{"compound": "Au₂SbTe", "space_group": "Cm", "method": "r2SCAN meta-GGA", "atomic volume [Å³/atom]": 23.9}
{"compound": "RbSrBi", "space_group": "P4/nmm", "method": "MACE-MPA-0 (machine-learned potential)", "atomic volume [Å³/atom]": 46.9}
{"compound": "H2GaBr5", "space_group": "P1", "method": "optB88-vdW", "atomic volume [Å³/atom]": 27.1}
{"compound": "HfZr₂PbO₈", "space_group": "I4̄2m", "system": "at 5 gigapascals", "method": "DFT (PBEsol)", "atomic volume [Å³/atom]": 11.2}
{"compound": "Ta₂W₃Mo₄", "space_group": "P3̄m1", "method": "r2SCAN meta-GGA", "atomic volume [Å³/atom]": 16.2}
{"compound": "ZnHgS₂", "space_group": "Pmn2₁", "system": "ε_biax = -0.75% in the (001) plane", "method": "DFT (PBEsol)", "atomic volume [Å³/atom]": 23.1}
{"compound": "SrCO₃", "space_group": "R3m", "system": "ε_biax = -0.75% in the (112̄0) plane", "measured": "unstrained SrCO3 (Pnma): volume = 12.95 Å³/atom (diffraction)", "method": "MACE-MPA-0 (machine-learned potential)", "atomic volume [Å³/atom]": 13.5}
{"compound": "stibnite Sb₂S₃", "system": "ε_biax = +4.5% in the (001) plane", "measured": "unstrained Sb2S3 (Pnma): volume = 24.41 Å³/atom (diffraction)", "method": "r2SCAN+D3(BJ)", "atomic volume [Å³/atom]": 26.0}